At the DFT-LDA level, hexagonal HfS2 [P63/mmc] (remark: doubtful) shows a density of states within about 0.2 eV of the Fermi energy of 0.145 states/eV per atom. At the rev-vdW-DF2 level, monoclinic Hf2ZrTiS2Se6 [Cm] shows a density of states within about 0.4 eV of the Fermi energy of 0.184 states/eV per atom. At the PBE+D3(BJ) level, monoclinic Sb4S3Te3 [C2/m] (+2% biaxial strain in the (001) plane) shows a maximum first-shell Sb–neighbour separation r_max of 3.061 Å and a (001) out-of-plane strain of -1.440 %. According to PW91, tetragonal Pt2GeSi [P4/mmm] has a density of states within about 0.2 eV of the Fermi energy of 0.498 states/eV per atom and a mean magnitude of the group velocity on the Fermi surface of 6.508 10⁵ m/s. In experiments on ZrN (Fm-3m), the volume is 11.99 Å³/atom (diffraction). At the PET-OMat-S (machine-learned potential) level, rock-salt ZrN [Fm-3m] shows a volume of 12.1 A^3/atom. According to PBE+U, monoclinic WVO4 [P21/c] (spins alternating (001) planes) has a magnetization M of 0.00 μB/atom. At the PBE+D3(BJ) level, monoclinic InAlSe2 [Cm] (+1% uniaxial strain along [100]) shows an orientationally averaged effective hole mass (harmonic average) of 0.315 m_e, a ΔE vs. the undeformed cell of 0.447 meV per atom and a uniaxial stress (tension positive) of 0.629 GPa. At the DFT-LDA level, rhombohedral NiCu3 [R-3m] (+1% biaxial strain in the (0001) plane) shows a density of states within about 0.2 eV of the Fermi energy of 0.492 states/eV per atom, a mean magnitude of the group velocity on the Fermi surface of 5.624 10⁵ m/s, a ΔE vs. the undeformed cell of 2.563 meV per atom and a ⟨σ_∥⟩ (tension positive) of 3.720 GPa. According to DFT (r2SCAN), tetragonal LaYAl2O6 [I-42m] (-4.5% uniaxial strain along [001]) (remark: doubtful) has an orientationally averaged effective hole mass (harmonic average) of 1.817 m_e. Experimentally, MnPSe3 (R-3) has an ordered moment of 4.74 μB (for Mn, 4.2 K, neutron powder diffraction). According to rev-vdW-DF2, MnPSe3 [C2/m] has a maximum site-projected spin moment of 4.120 μ_B. At the MACE-MPA-0 (machine-learned potential) level, La2VAlO6 [P4/mmm] shows a volume of 11.7 A^3/atom. At the DFT (PBEsol) level, orthorhombic VIrSi2 [Pmc21] shows a volume of 13.3 A^3/atom. At the DFT (PBEsol) level, trigonal SiGe [P3m1] shows a conduction-band effective mass of 0.27 m_e. At the revPBE level, tetragonal Fe4AsP [P4mm] (+1.2% biaxial strain in the (001) plane) shows a magnetization M of 0.00 μB/atom. As measured, TaSi2 (P6222) has a formation enthalpy of -28 kcal/mol (298 K). According to DFT (r2SCAN), C40 TaSi2 [P6222] (remark: doubtful: it includes the strain energy of another functional's geometry) has an E_form of -0.45 eV/atom. According to DFT (PBEsol), trigonal Pt2Pd3Ge2Si3 [P3m1] has a density of states within about 0.2 eV of the Fermi energy of 0.382 states/eV per atom. According to PET-OMAD-S+D3(BJ) (machine-learned potential), monoclinic Sb4S3Se3 [Pm] (remark: without LO-TO splitting) has a highest-frequency Γ mode without LO–TO splitting of 295 cm-1. According to HSE03, PbZnO2 [P4mm] has a computed E_gap of 2.53 eV. According to DFT (PBE), SrCrIn4 [Cmcm] has an E_form of -0.09 eV/atom. According to r2SCAN+D3(BJ), rhombohedral SnSTe [R3m] has a volume of 26.7 A^3/atom. According to DFT (PBEsol), FeRh2Pd [P4mm] has a magnetization M of 0.78 μB/atom. According to DFT (PBE), tetragonal MnFeNi [I4mm] (+1.5% uniaxial strain along [001]) (remark: not the ground state) has an average lateral strain of -0.421 %. According to WC, orthorhombic CuAlO2 [Pna21] (+1% biaxial strain in the (010) plane) has a conduction-band effective mass of 0.59 m_e. At the SCAN level, Ga2PSb [R-3m] (on the lattice of In2PSb) (remark: doubtful) shows a N(E_F) of 0.525 states/eV per atom and a mean magnitude of the group velocity on the Fermi surface of 9.868 10⁵ m/s.